First-principles data

Calculations on Ba$_{5}$CAs$_{2}$ [P$\bar{1}$, No. 2] with r2SCAN meta-GGA yield a ΔE$_{f}$ of -0.77 eV/atom.
Calculations on HfO(C$_{2}$O$_{4}$) [R$\bar{3}$m, No. 166] with r²SCAN+rVV10 yield a ΔE$_{f}$ of -2.06 eV/atom.
Calculations on YNbF$_{6}$ [P$\bar{1}$, No. 2] with r2SCAN meta-GGA yield a ΔE$_{f}$ of -3.72 eV/atom.
With r2SCAN meta-GGA, we obtain for Cu$_{2}$GaGe [P3m1, No. 156] a ΔE$_{f}$ of -0.04 eV/atom.
With r2SCAN meta-GGA, we obtain for MnIr4Ge [P-3m1] a ΔE$_{f}$ of -0.10 eV/atom.
With r²SCAN+rVV10, we obtain for Ti$_{2}$VTeSe$_{4}$ [C2/m, No. 12] a ΔE$_{f}$ of -1.14 eV/atom.
With r2SCAN meta-GGA, we obtain for Nb2B3S [P-3m1] a ΔE$_{f}$ of -0.89 eV/atom.
With r2SCAN meta-GGA, we obtain for Co$_{4}$As$_{11}$Te [Cm, No. 8] a ΔE$_{f}$ of -0.22 eV/atom.
Calculations on HfNb2O7 [P21/c] with r²SCAN+rVV10 yield a ΔE$_{f}$ of -3.19 eV/atom.
With r2SCAN meta-GGA, we obtain for LaAl$_{3}$ [Cmcm, No. 63] a ΔE$_{f}$ of -0.47 eV/atom. In experiments on LaAl3 (P63/mmc), the formation enthalpy is -0.456 eV/atom (powder, direct calorimetry).
Calculations on Sc$_{3}$WN$_{5}$ [P$\bar{1}$, No. 2] with r2SCAN meta-GGA yield a ΔE$_{f}$ of -1.56 eV/atom.
Calculations on W$_{3}$SiN$_{6}$ [P$\bar{6}$2m, No. 189] with r2SCAN meta-GGA yield a ΔE$_{f}$ of -0.66 eV/atom.
Calculations on Li$_{6}$TiSi [R$\bar{3}$m, No. 166] with r2SCAN meta-GGA yield a ΔE$_{f}$ of -0.10 eV/atom.
With r²SCAN+U, we obtain for YWO$_{4}$ [Cmmm, No. 65] a ΔE$_{f}$ of -2.91 eV/atom.
With r2SCAN meta-GGA, we obtain for LaGaWO$_{6}$ [P2$_{1}$/c, No. 14] a ΔE$_{f}$ of -2.72 eV/atom.
Calculations on FeBSe$_{3}$ [C2/m, No. 12] with r²SCAN+rVV10 yield a ΔE$_{f}$ of -0.18 eV/atom.